[LDA+U] trigonal Sr2NiPtO6 (space group #164): V/N = 12 Å³/atom
[DFT (PBEsol)] tetragonal Co4Mo3 (space group #139): V/N = 12 Å³/atom
[mBEEF] rhombohedral Zr2PtNiSi2 (space group #160): V/N = 17 Å³/atom
[DFT (PBEsol)] cubic Ag7Cu (space group #225): V/N = 16 Å³/atom
[CHGNet 0.3.0+D3(BJ) (machine-learned potential)] monoclinic C4H21NO6 (space group #11), 0.5 GPa: V/N = 7 Å³/atom; vs lab value: C4H21NO6 (P21/m) at ambient pressure: volume = 8.27 Å³/atom (100 K, diffraction)
[r2SCAN meta-GGA] monoclinic zirconium titanate (space group #13): V/N = 11 Å³/atom
[HSE06 hybrid DFT] orthorhombic Sn2Pb2SeTe3 (space group #65), 3 GPa: V/N = 30 Å³/atom
[SevenNet-l3i5 (machine-learned potential)] orthorhombic MnZn3Te2Se2 (space group #35) (remark: not the ground state): V/N = 27 Å³/atom
[PET-OMAD-S (machine-learned potential)] monoclinic SnCdSSe (space group #10), (001) biaxial strain, ε = -1.6%: V/N = 23 Å³/atom
[MACE-MPA-0 (machine-learned potential)] FePt6Pd (space group P4/mmm): V/N = 15 Å³/atom
[PET-OMat-S (machine-learned potential)] orthorhombic Ti2V2CN3 (space group #65), +2.4% [001] uniaxial strain: V/N = 9 Å³/atom
[MACE-MPA-0 (machine-learned potential)] SbSeO (space group I4/mmm): V/N = 20 Å³/atom
[r2SCAN meta-GGA] hexagonal LuCo3CuC (space group #191), +1.6% [0001] uniaxial strain: V/N = 12 Å³/atom
[r2SCAN meta-GGA] cubic BiTlF6 (space group #225), -2.4% [001] uniaxial strain: V/N = 21 Å³/atom
[PET-OMat-S (machine-learned potential)] VPt3 (space group Pm-3m): V/N = 15 Å³/atom; vs lab value: volume = 14.59 Å³/atom (diffraction)
[HSE06 hybrid DFT] HfZrO4 (space group Cmmm): V/N = 13 Å³/atom
[SCAN] rhombohedral Al2NP (space group #160), 6 GPa: V/N = 14 Å³/atom
[HSE06 hybrid DFT] orthorhombic La2Pd2AlInGa4 (space group #25): V/N = 21 Å³/atom
[r2SCAN+D3(BJ)] monoclinic Bi6S2Te7 (space group #12): V/N = 33 Å³/atom
[r2SCAN+D3(BJ)] rhombohedral MgLa2Te4 (space group #166): V/N = 36 Å³/atom
[DFT (PBEsol)] monoclinic Ti3Pt2NiSi3 (space group #9): V/N = 16 Å³/atom
[DFT (PBEsol)] orthorhombic BaTiP2 (space group #63): V/N = 23 Å³/atom
[DFT (PBEsol)] monoclinic Ga4Al3As7 (space group #5), ordering with C2 symmetry, 62% of pairs unlike: V/N = 23 Å³/atom
[HSE06 hybrid DFT] tetragonal Ba5SrLa2In8 (space group #139), (100) biaxial strain, ε = -1%: V/N = 36 Å³/atom